Simulation summary

Calculations on ThPd (space group Pnma, orthorhombic) with r²SCAN yield a bulk modulus of 106 GPa.
Calculations on Sr₂CoO₄ (space group I4/mmm, tetragonal) with r²SCAN yield a bulk modulus of 130 GPa.
With r2SCAN+rVV10, we obtain for Ca₃Ge₂As₄ (space group P2₁/c, monoclinic) a bulk modulus of 53 GPa.
Calculations on Cd₂SiO₄ (cadmium orthosilicate) (space group Imma, orthorhombic) with r²SCAN yield a bulk modulus of 159 GPa. When Cd2SiO4 (Fddd) is measured, the bulk modulus is 119.2 GPa (single crystal, 298 K, single-crystal X-ray diffraction in a diamond-anvil cell to 9.51 GPa).
With r2SCAN+rVV10, we obtain for Cd₂ZnSe₂S (space group Cmc2₁, orthorhombic) a bulk modulus of 62 GPa.
With r2SCAN+rVV10, we obtain for GaSiO₃ (space group C2/c, monoclinic) a bulk modulus of 137 GPa.
With r²SCAN, we obtain for Y₂MgGe₂ (space group P4/mbm, tetragonal) a bulk modulus of 78 GPa.
Calculations on ordered ZnSiAs₀.₅P₁.₅ (space group C2, monoclinic) with r²SCAN yield a bulk modulus of 89 GPa.
Calculations on Rh4Zn3Sb (space group I4/mmm) with r²SCAN yield a bulk modulus of 194 GPa.
Calculations on Sc5AsS4 (space group Immm) with r²SCAN yield a bulk modulus of 102 GPa.
With r²SCAN, we obtain for LuPdSn (space group P6̄2m, hexagonal) a bulk modulus of 105 GPa.
With r²SCAN, we obtain for Ti₃PbN (space group Cmcm, orthorhombic) a bulk modulus of 132 GPa.
Calculations on β-GaAlO₃ with r²SCAN yield a bulk modulus of 194 GPa.
Calculations on Li₂Au₆In (space group P4₂/mnm, tetragonal) with r²SCAN yield a bulk modulus of 108 GPa.
With r²SCAN, we obtain for Li₄Ca₃P₄ (space group Immm, orthorhombic) a bulk modulus of 54 GPa.
Calculations on ZrCu7Al5 (space group Imm2) with r²SCAN yield a bulk modulus of 141 GPa.
With r2SCAN+U, we obtain for V₂F₇ (space group C2/c, monoclinic) a bulk modulus of 27 GPa.
With r²SCAN, we obtain for La₃Ga₅GeO₁₄ (lanthanum gallium germanate) (space group P3, trigonal) a bulk modulus of 145 GPa.
With r²SCAN, we obtain for ordered Hf₀.₂₅Zr₀.₇₅O₂ (space group P1, triclinic) a bulk modulus of 210 GPa.
With r2SCAN+rVV10, we obtain for Sc₄SbS₂ (space group Cmcm, orthorhombic) a bulk modulus of 94 GPa.
With r²SCAN, we obtain for Y₂Hf₂O₅Se₂ (space group I4/mmm, tetragonal) a bulk modulus of 123 GPa.
Calculations on HfVO₄ (space group P2/c, monoclinic) with r²SCAN yield a bulk modulus of 246 GPa.
With r2SCAN+rVV10, we obtain for NaAc₃Se₄ (space group Cmmm, orthorhombic) a bulk modulus of 55 GPa.
With r²SCAN, we obtain for Ta2Ni9Cu (space group P4/mmm) a bulk modulus of 228 GPa.
With r2SCAN+rVV10, we obtain for CoSbTe (space group P2/m, monoclinic) a bulk modulus of 101 GPa.
With r²SCAN, we obtain for M'-lutetium orthotantalate (space group P2/c, monoclinic) a bulk modulus of 134 GPa.
Calculations on BaMg₃Zn₂ (space group P6/mmm, hexagonal) with r²SCAN yield a bulk modulus of 37 GPa.
Calculations on Li₂SrSiS₄ (space group I4̄2m, tetragonal) with r2SCAN+rVV10 yield a bulk modulus of 49 GPa.
Calculations on Li₂ZnGeO₄ (lithium zinc orthogermanate) (space group Pc, monoclinic) with r²SCAN yield a bulk modulus of 91 GPa.
With r²SCAN, we obtain for YHf₃Ir₂ (space group Fmm2, orthorhombic) a bulk modulus of 139 GPa.
Calculations on Ti₃Cu₂O (space group P4₁32, cubic) with r2SCAN+rVV10 yield a bulk modulus of 169 GPa.
Calculations on AsTeSe₃ (space group P2₁/m, monoclinic) with r2SCAN+rVV10 yield a bulk modulus of 33 GPa.